- cubic perovskite BaIrO₃: DFT (PBEsol) bulk modulus B 184 GPa
- B1 LaSb, +2% biaxial strain parallel to (001): DFT (PBEsol) calculated band gap 0.00 eV [lab value: unstrained LaSb (NaCl type, Fm-3m): band gap 0 eV (a metal, no gap)]
- CaFCl (P4/nmm, tetragonal): DFT-LDA cell volume per atom 15.8 Å^3/atom [lab value: volume 17.23 Å³/atom (diffraction)]
- TaMoS₂Se₂ (P6̄m2, hexagonal), +1.5% biaxial strain parallel to (0001): DFT-LDA (remark: doubtful: the average over energy may be far from the value at the Fermi level itself, and can even change the other way) electronic DOS in a window of about ±0.2 eV centered on the Fermi energy 0.437 states/eV per atom
- RhCo₄Ni (Cm, monoclinic): PET-OMat-S (machine-learned potential) lowest optical phonon frequency at Γ (imaginary shown as negative) 118.6 cm⁻¹
- gamma-Si₃N₄ (Fd3̄m, cubic), +1.6% biaxial strain parallel to (110): PET-OMAD-S (machine-learned potential) cell volume per atom 8.5 Å^3/atom [lab value: unstrained Si3N4 (P63/m): volume 10.39 Å³/atom (200 K, diffraction)]
- In2AlN3 (P63mc): DFT (PBEsol) lattice parameter a 3.385 Å, unit-cell edge length c 16.65 Å, calculated density 6.005 g/cm³, avg. NN distance rNN 2.017 Å
- Li₂TaNbO₆ (R3, rhombohedral), ordering with R3 symmetry, 75% of pairs unlike: DFT (PBE) calculated density 5.118 g/cm³, avg. NN distance rNN 1.938 Å
- InS, 2D slab, cell parameters taken from InSe: HSE06@PBE calculated band gap 2.00 eV
- NiCu₂ (Fm3̄m, cubic): PET-OMat-S (machine-learned potential) lowest optical phonon frequency at Γ (imaginary shown as negative) 182.3 cm⁻¹
- ScGaO₃ (Pm3̄m, cubic): r2SCAN meta-GGA Poisson's ratio (Hill) 0.415
- MgBeZn₂S₄ (R3m, rhombohedral), +2.4% uniaxial deformation along [11̄00], cell otherwise fixed: DFT (PBEsol) harmonic mean of the directional hole effective masses 0.511 m₀
- NaLiS₂ (P3m1, trigonal), +1.5% biaxial strain parallel to (0001), zero out-of-plane strain: WC me* 0.54 m₀
- SnSi6C7 (R3m): r2SCAN meta-GGA E_form -0.11 eV atom⁻¹
- Al₄NPAs₂ (Cm, monoclinic), -1.5% biaxial strain parallel to (001): GFN1-xTB (tight binding) cell volume per atom 18.7 Å^3/atom
- B2NP (P-3m1): rVV10 (remark: without LO-TO splitting) highest-frequency Γ mode without LO–TO splitting 1166 cm⁻¹